Calculated properties

Measurements on C5H5ClCuN3O2 (P21/c) find a volume of 11.16 Å³/atom (100 K, diffraction). When C5H5ClCuN3O2 in P21/c is calculated with r2SCAN+rVV10, the volume is 10.6 Å³ per atom.

When Ti2W in P21/m is calculated with r²SCAN, the volume is 16.5 Å³ per atom.

We ran r2SCAN+rVV10 on Y2ErK3Se6 in C2/m and found that its volume is 28.3 Å³ per atom.

When YIr3Ga2 in P6/mmm is calculated with r²SCAN, the volume is 17.0 Å³ per atom.

We ran r²SCAN on Sc4RhSb in P21/m and found that its volume is 21.4 Å³ per atom.

We ran r²SCAN on TlKRb2F6 in P2_1/c and found that its volume is 19.6 Å³ per atom.

When GaRh6Cr5 in Immm is calculated with r²SCAN, the volume is 13.6 Å³ per atom.

We ran r²SCAN on Ga2ZnAuCu5 in Cmc2_1 and found that its volume is 13.6 Å³ per atom.

When C13H21BrMgO in P-1 is calculated with r2SCAN+rVV10, the volume is 9.3 Å³ per atom.

When Ga9Ir3Sc2 in Cmcm is calculated with r²SCAN, the volume is 15.8 Å³ per atom.

When SnCoTm in Pnma is calculated with r²SCAN, the volume is 20.2 Å³ per atom.

When NiLaSi in I4_1md is calculated with r²SCAN, the volume is 20.4 Å³ per atom.

We ran r²SCAN on RhRuY4 in C2/c and found that its volume is 25.2 Å³ per atom.

When HfNd2S5 in Pnma is calculated with r²SCAN, the volume is 21.4 Å³ per atom.

When ThAgNaBr6 in P4_2nm is calculated with r2SCAN+rVV10, the volume is 32.5 Å³ per atom.

When V3ZrC in Pnma is calculated with r²SCAN, the volume is 13.0 Å³ per atom.